At the r²SCAN level, VB (I41/amd, no. 141) shows a formation energy from the elements of -0.9 eV atom⁻¹. When VB (Cmcm) is measured, the formation enthalpy is -138.49 kJ/mol, or -0.71768 eV/atom (298 K).
At the PBEsol level, Hf2ZrVN4 (Pmmm, no. 47) (cell parameters taken from Hf2ZrTiN4) shows a DOS within ~0.2 eV of E_F of 0.446 states/eV per atom, a spin polarization P close to the Fermi level of 19.61 % and a largest on-site spin moment of 1.103 μB.
According to revTPSS, LuRu2RhB2 (Cmmm, no. 65) has a DOS within ~0.2 eV of E_F of 0.517 states/eV per atom.
At the r²SCAN level, FeSnF6 (R-3, no. 148) shows a unit-cell parameter a of 5.202 Å, a unit-cell parameter c of 14.08 Å, a mass density of 4.357 g/cm3 and a mean nearest-neighbour (NN) spacing of 1.992 Å. Measurements on it find a = 5.27, c = 14.063 Å (diffraction).